First-principles data

| crystal | symmetry | case | functional | remark | ionization energy [eV] | experimental value |
|---|---|---|---|---|---|---|
| monoclinic Na2HfO3 (sodium hafnate) | C2/m | (1 0 -1) surface plane | r2SCAN+rVV10 | - | 5.22 | - |
| hexagonal CuTm3GeS7 (10-10) surface | P6_3 | - | r²SCAN | 4f levels left out | 5.86 | - |
| Na2Zr7N10 | C2/m | (001) surface | r²SCAN | - | 4.31 | - |
| monoclinic Ho2O3 (holmium oxide) | C2/m | (2 0 -1) surface plane | r²SCAN | 4f levels left out | 6.53 | - |
| NpV2O6 | C2/m | (20-1) surface | r²SCAN | - | 5.49 | - |
| orthorhombic Sn2LaSe2I3 (0 1 0) surface | Cmcm | - | r²SCAN | - | 5.53 | - |
| Y3InSe5 | P21/m | (001) surface | r2SCAN+rVV10 | - | 6.08 | - |
| Tl2TiSi3O9 | P63/m | (10-10) surface | r2SCAN+rVV10 | - | 6.33 | - |
| sodalite-type silica (1 1 0) surface | - | - | r²SCAN | - | 8.44 | SiO2 (amorphous): ionisation energy = 9.4 eV |
| monoclinic NdTaO4 (neodymium tantalate) | P2_1/c | (1 0 0) surface plane | r²SCAN | 4f levels left out | 5.93 | - |
| SrPbTe2 | I41/amd | (100) surface | r2SCAN+rVV10 | - | 4.73 | - |
| rhombohedral Ga3Tl2Li3K4F18 (11-20) surface | R-3m | - | r²SCAN | - | 7.34 | - |
| monoclinic NiZnSi2O6 (1 1 0) surface | C2/c | - | r2SCAN+U | - | 7.48 | - |
| RbCdCl3 | Pnma | (100) surface | r2SCAN+rVV10 | - | 7.62 | - |
| orthorhombic AlBiBa2S5 (0 1 1) surface | Pnma | - | r2SCAN+rVV10 | - | 5.03 | - |
| monoclinic NaSbO2 (sodium antimonite) | C2/c | (0 1 0) surface plane | r²SCAN | - | 4.64 | - |
| monoclinic SnO2 (tin dioxide) | P2_1/c | (0 1 1) surface plane | r2SCAN+rVV10 | - | 7.41 | SnO2 (rutile, P42/mnm): ionisation energy = 8.5 eV |
| trigonal TiLi2N2 (0001) surface | P-3m1 | - | r²SCAN | - | 2.07 | - |
| orthorhombic AlYGeO5 (2 0 1) surface | Pbam | - | r²SCAN | - | 6.97 | - |
| La2O3 | C2/m | (20-1) surface | r²SCAN | - | 5.13 | - |
| trigonal Ca2SrP2 (0001) surface | P-3m1 | - | r²SCAN | - | 3.08 | - |
| tetragonal Cu2PbO4 (2 1 1) surface | I4_1/a | - | r2SCAN+U | - | 5.84 | - |
| half-Heusler RhScTe (1 1 0) surface | - | - | r²SCAN | - | 3.59 | - |
| orthorhombic ScRbO2 (1 1 0) surface | Pna2_1 | - | r²SCAN | - | 3.77 | - |